Simulation summary

indium monobromide (space group Cmcm, orthorhombic)
functional: PBE0
calculated energy gap: 2.4 eV
observed: band gap = 2.13 eV (an indirect exciton gap, at 2 K, by wavelength-modulated absorption, on a single crystal)

K2Au2SnS4 (space group P-1, triclinic)
functional: r2SCAN, corrected for spin-orbit coupling
calculated energy gap: 2.0 eV
observed: band gap = 2.78 eV

RbAuI3 (space group C2/m, monoclinic)
functional: PBE+D3
calculated energy gap: 0.4 eV
observed: band gap = 1.11 eV (distorted double perovskite, monoclinic, powder absorption spectroscopy)

zinc(II) selenide, on the r2SCAN structure
functional: an optimally tuned hybrid with spin-orbit coupling
calculated energy gap: 2.8 eV
observed: band gap = 2.67 eV (zincblende)

mercury thiochromite (space group Fd-3m, cubic), on the r2SCAN structure
functional: G0W0 from HSE06 with spin-orbit coupling
calculated energy gap: 1.4 eV
observed: optical gap = 1.4 eV (spinel, 298 K)

pyrite-type platinum diarsenide
functional: hybrid DFT (HSE06)
calculated energy gap: 0.7 eV
observed: band gap = 0.55 eV

perovskite KMgF3 (space group Pm-3m)
functional: SCAN
calculated energy gap: 8.3 eV

CrCl2 (space group Pnnm)
functional: PBE+U
calculated energy gap: 2.4 eV

Rb3Sb2Br9 (space group P-3m1), on the r2SCAN+rVV10 structure
functional: G0W0 from r2SCAN, plus r2SCAN's shift by spin-orbit coupling
calculated energy gap: 3.0 eV
observed: optical gap = 2.48 eV

beta-Ga2O3 (space group C2/m)
functional: r2SCAN0
calculated energy gap: 5.6 eV
observed: band gap = 4.7 eV (approximate value)

potassium iodide (space group Fm-3m, cubic)
functional: r2SCAN-L
calculated energy gap: 4.4 eV
observed: band gap = 6.0 eV (rocksalt)

calcium tungsten oxide (space group I41/a, tetragonal)
functional: PBE+D3
calculated energy gap: 4.1 eV

bismutocolumbite (bismuth orthoniobate)
functional: r2SCAN+rVV10
calculated energy gap: 3.4 eV
observed: band gap = 3.08 eV (powder, diffuse reflectance)

RbCuZrS3 (space group Cmcm, orthorhombic), on the r2SCAN structure
functional: TASK
calculated energy gap: 1.2 eV
observed: band gap = 1.44 eV (diffuse reflectance)

calcium metavanadate (space group C2/m, monoclinic), on the r2SCAN structure
functional: hybrid DFT (HSE06)
calculated energy gap: 4.5 eV

rock-salt strontia
functional: r2SCANh
calculated energy gap: 4.6 eV
observed: band gap = 6.0 eV (NaCl type, approximate)

1T-PtS2 (space group P-3m1), on the r2SCAN+rVV10 structure
functional: QSGW with the vertex
calculated energy gap: 1.1 eV
observed: band gap = 0.95 eV

baddeleyite (zirconium oxide)
functional: HSE06+D3
calculated energy gap: 5.3 eV
observed: band gap = 5.5 eV

MgO (space group Fm-3m)
functional: optB88-vdW
calculated energy gap: 4.8 eV
observed: band gap = 7.8 eV (direct)

orthorhombic calcium dichloride (space group Pnnm, orthorhombic)
functional: DFT (r2SCAN)
calculated energy gap: 6.0 eV
observed: band gap = 10.5 eV (single crystal, XPS and quantum yield)

rock-salt CaS (space group Fm-3m)
functional: HSEsol
calculated energy gap: 3.2 eV
observed: band gap = 4.4 eV

cesium hexaiodotellurate (space group Fm-3m, cubic)
functional: SCAN
calculated energy gap: 1.5 eV
observed: optical gap = 1.52 eV (optical)

greenockite (cadmium(II) sulfide), on the r2SCAN+rVV10 structure
functional: CAM-B3LYP
calculated energy gap: 4.8 eV
observed: band gap = 2.58 eV (at 1.3 K)

KBaB5O9 (space group P21/c, monoclinic), on the r2SCAN structure
functional: G0W0 from r2SCAN, plus r2SCAN's shift by spin-orbit coupling
calculated energy gap: 8.2 eV

CuNb3O8 (space group P21/c, monoclinic)
functional: hybrid DFT (HSE06)
calculated energy gap: 2.1 eV
observed: band gap = 1.27 eV (powder, optical absorption edge)

BaIn2O4 (space group P21/c, monoclinic), on the r2SCAN structure
functional: G0W0 from r2SCAN
calculated energy gap: 3.1 eV
observed: band gap = 2.8 eV (monoclinic, powder, diffuse reflectance)

rhombohedral antimony(III) iodide, on the r2SCAN+rVV10 structure
functional: B3LYP
remark: it relaxed far from the starting structure
calculated energy gap: 3.0 eV
observed: band gap = 2.3 eV

delta-NaAsSe2, on the r2SCAN+rVV10 structure
functional: CAM-B3LYP
calculated energy gap: 4.1 eV
observed: NaAsSe2 (Pc): band gap = 1.75 eV (powder, optical absorption edge)

scheelite-type lead(II) tungstate (space group I41/a, tetragonal), on the r2SCAN structure
functional: QSGW
calculated energy gap: 5.8 eV
observed: band gap = 3.9 eV (scheelite)

demicheleite-(Cl) (BiSCl) (space group Pnma)
functional: PBE0
remark: it relaxed far from the starting structure
calculated energy gap: 3.4 eV
observed: band gap = 1.9 eV (powder)

Ag7AsS6 (space group P213)
functional: PBE0
calculated energy gap: 2.3 eV

rock-salt barium monoxide (space group Fm-3m, cubic), on the r2SCAN structure
functional: G0W0 from PBE
calculated energy gap: 3.7 eV
observed: band gap = 3.95 eV